DFT results

| compound | symmetry | system | experimental value | functional | remark | result |
|---|---|---|---|---|---|---|
| cubic disilver oxide | Pn3̄m, no. 224 | -2.4% biaxial strain parallel to (001) | unstrained Ag2O (Pn-3m): volume 17.50 Å³/atom (diffraction) | PET-OMAD-S+D3(BJ) (machine-learned potential) | - | volume 17 Å³ per atom |
| ordered GaP₀.₆₂₅As₀.₃₇₅ | Pm, no. 6 | - | - | SevenNet-0+D3(BJ) (machine-learned potential) | - | volume 21 Å³ per atom |
| double perovskite MgLa₂TiO₆ | - | +1.5% biaxial strain parallel to (001) | - | DFT (PBE) | - | longest distance from Ti to its first shell of neighbours 2.012 Å; strain normal to the (001) plane -1.117 % |
| TiCrAlC | P3m1 | P3m1 order with 33% unlike pairs | - | MACE-MPA-0 (machine-learned potential) | - | transverse speed of sound in a polycrystal 4.846 km/s; elastic Debye temperature 690.6 K |
| ordered Hf₀.₅Ti₀.₅O₂ | I4₁md, no. 109 | +0.75% biaxial strain parallel to (001) | - | TPSS | - | hole mass (harmonic mean over directions) 2.345 m_e; energy relative to the unstrained cell 1.158 meV/atom; mean in-plane stress, positive in tension 2.627 GPa |
| TiBiRu₂O₆ | R3, no. 146 | - | - | vdW-DF-cx | - | net moment 0.1 μB per atom |
| GaAlNAs | Pmc21 | - | - | DFT (PBEsol) | - | density 4.812 g/cm³; mean distance to the nearest neighbour 2.068 Å; lattice constant a 3.582 Å; lattice constant b 6.175 Å; lattice constant c 5.792 Å; mean distance from the As site to its 4 nearest neighbours 2.417 Å |
| Sc2Ge2Se2S3 | P3m1 | -1% biaxial strain in the (0001) plane | - | DFT (LDA) | - | energy relative to the unstrained cell 1.778 meV/atom; mean in-plane stress, positive in tension -1.411 GPa |
| Ti₂Mo₃Ni | Cm, no. 8 | at 6 GPa | - | DFT (r2SCAN) | - | density of states within about 0.2 eV of the Fermi level 1.054 states/eV per atom |
| MoReSe₄ | - | 2D sheet | - | DFT (PBEsol) | - | work function 4.4 eV |
| ordered Si₀.₅Ge₀.₅ | P3m1, no. 156 | - | - | PET-OMAD-S (machine-learned potential) | - | lowest optical phonon at the zone centre (negative if imaginary) 53.20 cm⁻¹ |
| MoSSe | P6̄m2, no. 187 | +0.8% biaxial strain parallel to (0001) | - | PBE+D3(BJ) | doubtful | static permittivity 14 |
| Zn4HfSiO8 | I-4 | - | - | SevenNet-l3i5+D3(BJ) (machine-learned potential) | without LO-TO splitting | top optical phonon 830 cm⁻¹ |
| Ca2ZnN2 | I4/mmm | +2.4% biaxial strain in the (001) plane, other dimensions held | - | DFT (PBEsol) | without LO-TO splitting | top optical phonon 675 cm⁻¹ |
| NaHgAs₃O₆ | R3, no. 146 | - | - | MACE-MPA-0 (machine-learned potential) | - | energy of formation -1.2 eV per atom |
| CuCrTiS₄ | Imma, no. 74 | +0.5% biaxial strain parallel to (100) | - | DFT (PBEsol) | - | density of states within about 0.4 eV of the Fermi level 0.320 states/eV per atom; spin polarisation near the Fermi level 30.88 %; largest spin moment on one atom 2.672 μB; energy relative to the unstrained cell 0.348 meV/atom; mean in-plane stress, positive in tension 0.850 GPa |
| HfZrTiSe₆ | P3m1, no. 156 | - | - | DFT (r2SCAN) | - | density 6.799 g/cm³; mean distance to the nearest neighbour 2.634 Å; lattice constant a 4.937 Å; lattice constant c 9.157 Å; mean distance from the Se site to its first shell of neighbours 3.016 Å |
| ordered PbS₀.₇₅Se₀.₂₅ | R3̄m, no. 166 | - | - | PBE0 | - | calculated smallest direct gap 1.506 eV |
| TaSiC₂ | P3m1, no. 156 | +1.5% biaxial strain parallel to (0001) | - | DFT (LDA) | - | calculated band gap 0.0 eV |
| zirconium silicon selenide (ZrSiSe) | P4/nmm, no. 129 | - | bulk modulus 80 GPa (tetragonal P4/nmm, 298 K, Birch-Murnaghan fit, B0' = 16, high-pressure synchrotron XRD) | MACE-MPA-0+D3(BJ) (machine-learned potential) | - | bulk modulus 130 GPa |
| Cd₂Pb₃Se₂Te₃ | Cm, no. 8 | - | - | DFT (r2SCAN) | - | hole mass (harmonic mean over directions) 0.642 m_e |
| Bi₂FeAlO₆ | R3, no. 146 | +1% biaxial strain parallel to (0001) | - | vdW-DF-cx | not the ground state | net moment 0.5 μB per atom |
| ordered Ge₀.₇₅Si₀.₂₅ | P6₃mc, no. 186 | strained +4.5% in shear between [0001] and [11̄00] | - | Tersoff (force field) | without LO-TO splitting | top optical phonon 436 cm⁻¹ |
| SiIn | I4̄m2, no. 119 | - | - | PW91 | - | density of states within about 0.2 eV of the Fermi level 0.525 states/eV per atom; mean Fermi velocity 9.901 10⁵ m/s |